Computed values

When a two-dimensional structure of BiSbSeTe2 in P2/m (1L) is calculated with rev-vdW-DF2, the computed direct band gap is 1.025 eV.

Experiment gives FeSi (P213) a smallest direct gap of 0.07 eV (cubic FeSi (B20), single crystal, 7 K, spectroscopic ellipsometry). We ran HSE06 on naquite (FeSi) and found that its computed direct band gap is 1.529 eV.

Experiment gives Cs2SnCl6 (Fm-3m) a band gap of 3.9 eV (vacancy-ordered double perovskite). When vacancy-ordered double perovskite Cs2SnCl6 in Fm-3m is calculated with PBEsol+D3(BJ), the computed band-gap energy is 2.7 eV.

We ran PBE0@PBE on a (10-11)-oriented BaCd2P2 surface in P-3m1 (6.9 Å thick film) and found that its ionization energy is 4.3 eV.

We ran SevenNet-0 (machine-learned potential) on neutral H in an interstitial position in YScInN3 in P3m1 (24-atom cell, chemical potentials of the pure elements) and found that its ΔE_f is 1.0 eV.

Experiment gives LaAlO3 (R-3c) a band gap of 5.6 eV (perovskite). We ran GW (G0W0 from PBE) on rhombohedral LaAlO3 in R-3c and found that its computed band-gap energy is 5.7 eV.

When a neutral missing Hf atom in o-HfO2 in Pca2_1 (Hf-rich limit, 24-atom supercell) is calculated with optB88-vdW (remark: doubtful: it includes the strain energy of another functional's geometry), the ΔE_f is 16.5 eV.

When a neutral missing S atom in 2H-WS2 in P6_3/mmc (S-rich limit, 24-atom supercell) is calculated with r2SCAN+D3(BJ), the ΔE_f is 3.5 eV.

When a (100)-oriented HfZrO4 surface in Cmmm (13.7 Å thick film) is calculated with HSE06@PBE, the electron affinity (EA) is 3.0 eV.

We ran PBEsol on neutral Co on the Ni site in Ru2CoNiAl4 in R-3m (32 atoms per supercell) and found that its N(E) within ~0.4 eV of E_F is 0.298 states/eV per atom.

When NbZrCN in P4/mmm is calculated with LDA, the N(E) within ~0.2 eV of E_F is 0.361 states/eV per atom and the average v_F is 7.793 10⁵ m/s.

When the (11-20) surface of HfWC in P3m1 (7.7 Å film) is calculated with PBEsol, the E_surf is 3.2 J/m2.

We ran PBEsol on Hf5CP4 in I4/m and found that its N(E) within ~0.4 eV of E_F is 0.350 states/eV per atom.

When a (110)-oriented Sr2SeS surface in P4/mmm (12.4 Å thick film) is calculated with PBE+D3(BJ), the ionization energy is 4.5 eV.

We ran PET-MAD-S 1.6 (machine-learned potential) on Ga2Al2SbAs3 in P3m1 and found that its B_0 is 63 GPa.

We ran PBE on a (11-20)-oriented WCr2P3 surface in P-6m2 (4.7 Å thick film) (remark: doubtful) and found that its work function Φ is 4.8 eV.